DFT results

formula, space group, theory, remark, result, observed
Al2 Ga4 In2 S4 Se1 Te3, "Cm, #8", PET-OMat-S+D3(BJ) (machine-learned potential), -, arithmetic mean of the Voigt and Reuss shear moduli 18.02 GPa; E_Hill 44.85 GPa; maximum zone-centre phonon frequency ω_max of the modelled cell 396.9 cm^-1; energy relative to the composition-weighted average of Ga2AlInSe2S2 and Ga2AlInTe2S2 in their P3m1 forms 1.718 meV atom⁻¹; Poisson's ratio from the Hill-averaged bulk and shear moduli 0.244, -
Ni2 Sc1 Zr1, "Fm-3m, #225", SevenNet-l3i5 (machine-learned potential), -, arithmetic mean of the Voigt and Reuss shear moduli 29.73 GPa; E_Hill 82.38 GPa; stiffness matrix element C11 167.0 GPa; stiffness matrix element C12 96.62 GPa; stiffness matrix element C44 26.56 GPa; Poisson's ratio from the Hill-averaged bulk and shear moduli 0.386, -
Sc8Cd3Ag, C2/m, MACE-MPA-0 (machine-learned potential), -, arithmetic mean of the Voigt and Reuss shear moduli 27.20 GPa; E_Hill 69.49 GPa; maximum zone-centre phonon frequency ω_max of the modelled cell 185.4 cm^-1; energy relative to the composition-weighted average of Sc2Cd and Sc2Ag in their I4/mmm forms 7.223 meV atom⁻¹; Poisson's ratio from the Hill-averaged bulk and shear moduli 0.277; longitudinal sound velocity vl (polycrystalline) 4.288 km s⁻¹, -
Ca2 O4 V1, "Pbam, #55", DFT-PBEsol, -, arithmetic mean of the Voigt and Reuss shear moduli 76.77 GPa; E_Hill 195.1 GPa; maximum site-projected spin moment 0.817 μ_B; Poisson's ratio from the Hill-averaged bulk and shear moduli 0.270; longitudinal sound velocity vl (polycrystalline) 7.843 km s⁻¹; transverse sound velocity vt of the polycrystalline aggregate 4.400 km s⁻¹, -
In1 N1, "P4_2/mnm, #136", PET-MAD-S 1.6 (machine-learned potential), -, arithmetic mean of the Voigt and Reuss shear moduli 45.91 GPa; E_Hill 123.2 GPa; stiffness matrix element C11 162.2 GPa; stiffness matrix element C12 104.1 GPa; stiffness matrix element C13 104.5 GPa; stiffness matrix element C33 239.8 GPa, -
Al2 Cr1 Fe1 Mg2 O8, "Imm2, #44", PET-OMat-S (machine-learned potential), not the ground state, arithmetic mean of the Voigt and Reuss shear moduli 70.39 GPa; E_Hill 186.1 GPa; maximum zone-centre phonon frequency ω_max of the modelled cell 737.1 cm^-1; energy relative to the composition-weighted average of MgFeAlO4 and MgCrAlO4 in their Imma forms -0.198 meV atom⁻¹; Poisson's ratio from the Hill-averaged bulk and shear moduli 0.322; longitudinal sound velocity vl (polycrystalline) 8.295 km s⁻¹, -
rock salt NbC, "Fm-3m, #225", PET-OMat-S (machine-learned potential), -, arithmetic mean of the Voigt and Reuss shear moduli 149.9 GPa; E_Hill 382.3 GPa; stiffness matrix element C11 582.1 GPa; stiffness matrix element C12 134.0 GPa; stiffness matrix element C44 113.9 GPa; Poisson's ratio from the Hill-averaged bulk and shear moduli 0.275, "shear modulus 188 GPa (B1, 300 K), Young's modulus 580 GPa, C11 620 GPa (rock salt, single crystal), C12 200 GPa (rock salt, single crystal), C44 150 GPa (rock salt, single crystal), Poisson's ratio 0.22 (experiment of Brown et al. 1966)"
Ca1 F6 Ga1 Li1, "P312, #149", DFT-PBEsol, -, arithmetic mean of the Voigt and Reuss shear moduli 32.98 GPa; E_Hill 85.07 GPa; stiffness matrix element C11 109.0 GPa; stiffness matrix element C12 44.98 GPa; stiffness matrix element C13 50.49 GPa, -
Sc2 Ti1 Zn6, "P6/mmm, #191", PET-OMat-S (machine-learned potential), -, arithmetic mean of the Voigt and Reuss shear moduli 47.93 GPa; E_Hill 120.4 GPa; stiffness matrix element C11 178.7 GPa; stiffness matrix element C12 46.85 GPa; stiffness matrix element C13 49.46 GPa; stiffness matrix element C33 109.8 GPa, -
Al4 Cl4 S1 Se3, "P3m1, #156", PET-MAD-S 1.6+D3(BJ) (machine-learned potential), -, arithmetic mean of the Voigt and Reuss shear moduli 14.92 GPa; E_Hill 37.87 GPa; stiffness matrix element C11 78.92 GPa; stiffness matrix element C12 26.20 GPa; stiffness matrix element C13 5.74 GPa; stiffness matrix element C33 37.58 GPa, -
Hg1 Mg2 S3 Se1 Zn1, "Cm, #8", PET-OMat-S (machine-learned potential), -, arithmetic mean of the Voigt and Reuss shear moduli 20.32 GPa; E_Hill 54.12 GPa; maximum zone-centre phonon frequency ω_max of the modelled cell 329.6 cm^-1; energy relative to the composition-weighted average of Mg2HgZnSe4 and Mg2HgZnS4 in their I-42m forms 3.933 meV atom⁻¹; Poisson's ratio from the Hill-averaged bulk and shear moduli 0.332; longitudinal sound velocity vl (polycrystalline) 4.373 km s⁻¹, -
Cd1 Mg1 Se1 Te1, "R3m, #160", PET-MAD-S 1.6 (machine-learned potential), -, arithmetic mean of the Voigt and Reuss shear moduli 15.45 GPa; E_Hill 41.31 GPa; stiffness matrix element C11 66.43 GPa; stiffness matrix element C12 31.17 GPa; stiffness matrix element C13 28.53 GPa; stiffness matrix element C33 70.82 GPa, -
Co1 Ni6 Pt5, "Immm, #71", EAM (force field), -, arithmetic mean of the Voigt and Reuss shear moduli 56.19 GPa; E_Hill 154.6 GPa; Poisson's ratio from the Hill-averaged bulk and shear moduli 0.376; longitudinal sound velocity vl (polycrystalline) 4.249 km s⁻¹; transverse sound velocity vt of the polycrystalline aggregate 1.895 km s⁻¹; Debye temperature ΘD from the average sound velocity 276.0 K, -
Mg1 O5 Ti1 Zr1, "Cmc2_1, #36", DFT-PBEsol, -, arithmetic mean of the Voigt and Reuss shear moduli 63.81 GPa; E_Hill 167.9 GPa; Poisson's ratio from the Hill-averaged bulk and shear moduli 0.315, -
Ga1 Ir1 O6 Sr1, "P312, #149", SevenNet-0 (machine-learned potential), -, arithmetic mean of the Voigt and Reuss shear moduli 27.04 GPa; E_Hill 73.30 GPa; stiffness matrix element C11 149.8 GPa; stiffness matrix element C12 92.84 GPa; stiffness matrix element C13 62.28 GPa; stiffness matrix element C33 83.83 GPa, -
K2YScTe8, P422, DFT-HSE06, -, arithmetic mean of the Voigt and Reuss shear moduli 17.50 GPa; E_Hill 43.85 GPa; energy relative to the composition-weighted average of KScTe4 and KYTe4 in their P4/nbm forms 1.598 meV atom⁻¹; Poisson's ratio from the Hill-averaged bulk and shear moduli 0.253; longitudinal sound velocity vl (polycrystalline) 3.218 km s⁻¹; transverse sound velocity vt of the polycrystalline aggregate 1.850 km s⁻¹, -